{"formula": "orthorhombic WGeSi", "sg": "No. 38", "case": "substitutional indium impurity at the germanium site (next to 5 Ge and 5 W), 1 in 8", "xc": "DFT (PBEsol)", "substitutional energy [eV]": 1.23}
{"formula": "monoclinic In₄GaAs₂Sb₃", "sg": "No. 8", "case": "neutral indium vacancy (next to 1 As and 3 Sb), 30-atom cell", "xc": "DFT (r2SCAN)", "mean radial shift ⟨Δr⟩ of the defect's first neighbours (negative if inward) [Å]": -0.458, "maximum host-atom displacement [Å]": 0.536}
{"formula": "HfSiO4", "sg": "F-43m", "case": "(110) surface, 11.6 Å film", "xc": "DFT (PBEsol)", "mean NN distance [Å]": 1.671, "slab thickness d between the centres of the outermost atoms [Å]": 10.99, "minimum nearest-neighbour distance [Å]": 1.545}
{"formula": "Cs5AgSeS2", "sg": "Cm", "xc": "PET-OMAD-S+D3(BJ) (machine-learned potential)", "isotropic aggregate VS [km s⁻¹]": 1.233, "θD from the mean sound velocity [K]": 123.5}
{"formula": "triclinic Pb₃SnTi₂O₉", "sg": "No. 1", "case": "neutral lead vacancy (3-fold site), 45-atom cell", "xc": "DFT (r2SCAN)", "mean radial shift ⟨Δr⟩ of the defect's first neighbours (negative if inward) [Å]": 0.140, "maximum host-atom displacement [Å]": 0.472}
{"formula": "monoclinic TaV₃P₄", "sg": "No. 8", "xc": "SevenNet-l3i5 (machine-learned potential)", "isotropic shear modulus μ (Hill approximation) [GPa]": 75.26, "Young's modulus (Voigt–Reuss–Hill average) [GPa]": 198.2, "highest Gamma-point phonon wavenumber of the calculated cell [1/cm]": 388.9}
{"formula": "ZnGa₂S₄", "case": "(101) film, about 9 Å thick (on the ordered crystal's own axes), with O for the outermost S", "xc": "DFT (LDA)", "computed minimum vertical band gap [eV]": 2.230}
{"formula": "Zr2GeSiO8", "sg": "Pm", "xc": "SevenNet-l3i5+D3(BJ) (machine-learned potential)", "volume per atom [Å^3/atom]": 10.9}
{"formula": "MoCoNiSi6", "sg": "I4mm", "case": "(100) surface, 7.3 Å film", "xc": "MACE-MPA-0 (machine-learned potential)", "surface formation energy [J m⁻²]": 1.42}
{"formula": "hexagonal MoRu(11-20) slab", "sg": "No. 187", "case": "6.9 Å film", "xc": "DFT (r2SCAN)", "remark": "doubtful: it includes the strain energy of another functional's geometry", "surface formation energy [J m⁻²]": 2.80}
{"formula": "monoclinic PtPdSe₂S₂(0 0 1) slab", "sg": "No. 14", "case": "8.4 Å film", "xc": "DFT (PBEsol)", "workfunction [eV]": 5.11}
{"formula": "rhombohedral K₄ZnP₂(11-20) slab", "sg": "No. 166", "case": "13.9 Å film", "xc": "DFT (r2SCAN)", "IP [eV]": 2.81}
{"formula": "Tl2Ga2SeTeS2", "sg": "Pma2", "xc": "PET-OMAD-S (machine-learned potential)", "remark": "doubtful: the cell and its end members may not have kept one structure", "enthalpy of mixing ΔH_mix from the Pma2 end members Tl₂Ga₂SeTe₃ and Tl₂Ga₂SeS₃ [meV atom⁻¹]": 15.62}
{"formula": "tetragonal FeCoPd", "sg": "No. 107", "xc": "AM05", "electronic density of states near the Fermi level (within about 0.2 eV) [states/eV per atom]": 0.883, "average Fermi velocity [10⁵ m/s]": 2.815, "spin polarization near the Fermi level [%]": -67.02, "highest spin magnetic moment among all atomic sites [μB]": 2.895}
{"formula": "monoclinic ZrO₂(0 0 1) slab", "case": "10.4 Å film", "xc": "HSE06@PBE", "computed bandgap [eV]": 5.50, "expt.": "bulk ZrO2 (P21/c): band gap 5.5 eV"}
{"formula": "trigonal IrRh₂Al₃", "sg": "No. 164", "xc": "DFT (PBEsol)", "electronic density of states near the Fermi level (within about 0.4 eV) [states/eV per atom]": 0.302}